DFT results

According to HSE06 hybrid DFT, rhombohedral CaF3Tl (R-3, #148) has an electronic part of the relative permittivity (εel) of 2.37, a minimum optical vibrational frequency of 51 1/cm and a highest phonon frequency of 426 1/cm.
At the r²SCAN+rVV10 level, the (101) surface of Pd2OCl2 (I41/amd) shows an E_surf of 0.73 J m-2.
At the HSE06 hybrid DFT level, monoclinic Nb2O5 (P2/m, #10) shows a theoretical lowest direct bandgap of 3.68 eV and a mass per unit volume of 5.20 g/cc. Experiment gives Nb2O5 (orthorhombic T-phase, Pbam) a band gap of 3.42 eV (powder, UV-vis spectroscopy). Experiment gives Nb2O5 (phase not stated) a density of 4.47 g/cm³ (given as specific gravity).
According to r²SCAN+rVV10, rhombohedral Ba2H2KN (R-3m, #166) has an orientation-averaged dn/dp of 25.22 10⁻³ per GPa, a max. stress optical coefficient (SOC) of 72.66 per TPa, a maximum acousto-optic figure of merit M2 for longitudinal waves of 48.3 10⁻¹⁵ s³/kg and a largest Brillouin scattering figure of merit n⁷p²/ρv of 907.2 10⁻⁹ m² s/kg.
According to r2SCAN meta-GGA, monoclinic Cd2ISb3 (C2/c, #15) has an electronic part of the relative permittivity (εel) of 10.96.
According to r²SCAN+rVV10, YGeBi (Cmcm) has a V/N of 25.3 Å³/atom.
At the r2SCAN meta-GGA level, D023 HfAl3 (I4/mmm) shows a formation energy per atom of -0.44 eV/atom. In the lab, it shows a formation enthalpy of -148 kJ/mol, or -0.3835 eV/atom (powder, 300 K, high-temperature direct drop calorimetry).
At the DFT (PBEsol) level, cubic CLaRh3 (Pm-3m, #221) shows an electron-phonon resistivity at 300 K of 27.3 uOhm cm.